- O2Ti-B (110), 10.6 Å thin film: r2SCAN calculated lowest direct band-gap energy E_dir 3.240 eV; vs experimental value: bulk O2Ti (anatase, I41/amd): smallest direct gap 3.98 eV (experiment quoted from earlier work)
- ordered CdSe0.5Te0.5 (11-20) (P3m1), 4.4 Å thin film: PBEsol electron affinity χ 3.52 eV
- BaTaO3 (Pm-3m), Lu substituting for Ba, 1 in 8: PBE cell length a 4.126 angstrom, mean dopant-site bond length (CN = 12) 2.819 angstrom, change in cell volume per atom -0.218 %
- hR6-CaSi2, substitutional Al impurity at the Si site (Al_Si) (site 1 of 2), dopant: Al, 6.25%: PBEsol density of states within about 0.4 eV of the Fermi energy 0.204 states/eV per atom
- tetradymite-type Bi2Se2Te, 2D form, thickness of 2 layers: LDA cleavage energy Ecl 0.31 J/m²
- InI (Cmcm), (010) surface, 18.6 Å film: r2SCAN mean nearest-neighbor separation 3.212 angstrom, film thickness t from the outermost nuclear positions 16.57 angstrom, minimum nearest-neighbour distance 3.191 angstrom
- ordered In1.5Ga0.5O3 (R3), substitutional Cl impurity at the O site (Cl_O) (site 2 of 2), 1-in-24 replacement: SevenNet-0 (machine-learned potential) ΔE_sub 2.71 eV
- Cd4S2SeTe (R3m): PBEsol cell length a 4.268 angstrom, cell parameter along the c axis 41.99 angstrom
- O6ReW (P4/mmm), neutral vacancy on the O sublattice (V_O) (next to 1 Re and 1 W), 32-site supercell: PBE density of states within about 0.4 eV of the Fermi energy 0.255 states/eV per atom
- Ti4Nb3Al9 (P4/mmm): PBEsol cell length a 5.599 angstrom, cell parameter along the c axis 8.138 angstrom; vs experimental value: a = 5.607, c = 8.27 Å (X-ray diffraction)
- SnSi2Ge3 (Cm), neutral Ge vacancy (site 4 of 4), 36-atom cell, from the pure elements: PET-OMat-S (machine-learned potential) formation energy 3.35 eV
- LuOs2 (P63/mmc): MS2 density of states within about 0.4 eV of the Fermi energy 0.899 states/eV per atom